Calculated properties

1. Rb₃ZrF₇ (P4/mbm, tetragonal): r²SCAN magnetic moment 0.00 μB per atom
2. KAu₂ (Fd3̄m, cubic): r²SCAN formation energy -0.33 eV per atom
3. KClO3 phase II (R3m): r²SCAN density 2.51 g/cm³, energy above competing phases 112 meV/atom, cohesive energy 2.93 eV/atom; vs measured: KClO3 (P21/m): density 2.36 g/cm³
4. SrI2 (Pnma): r2SCAN+rVV10 volume 42.3 Å³ per atom; vs measured: volume 42.38 Å³/atom (diffraction)
5. Ni₂F₅ (C2/c, monoclinic): r2SCAN+U density 4.51 g/cm³, energy above competing phases 69 meV/atom
6. Sr₂NiH₆ (I4/mmm, tetragonal): r²SCAN density 4.10 g/cm³, energy above competing phases 11 meV/atom, cohesive energy 2.99 eV/atom, states at Fermi level 0.09 per eV per atom
7. FeCr₂Te₄ (C2/m, monoclinic): r²SCAN largest atomic moment 3.28 μB, magnetisation 0.67 T, size of the spin polarisation at Fermi level 36 %, lead of parallel spins over the best other order 16 meV per magnetic atom
8. Li₃CuSbO₅ (P1̄, triclinic): r²SCAN largest atomic moment 0.67 μB, magnetisation 0.00 T, lead of parallel spins over the best other order -2 meV per magnetic atom
9. NaZnH₃ (C2/c, monoclinic): r²SCAN bulk modulus 23 GPa
10. CrNiAs (P6̄2m, hexagonal): r2SCAN+rVV10 density 7.71 g/cm³, energy above competing phases -73 meV/atom, cohesive energy 4.25 eV/atom, states at Fermi level 0.26 per eV per atom
11. La₂MgO₄ (Cmce, orthorhombic): r²SCAN magnetic moment 0.00 μB per atom
12. orthorhombic LaTaO₄: r2SCANh calculated least direct gap 4.85 eV, calculated band gap with spin-orbit coupling 4.71 eV, density 7.80 g/cm³, energy above competing phases -53 meV/atom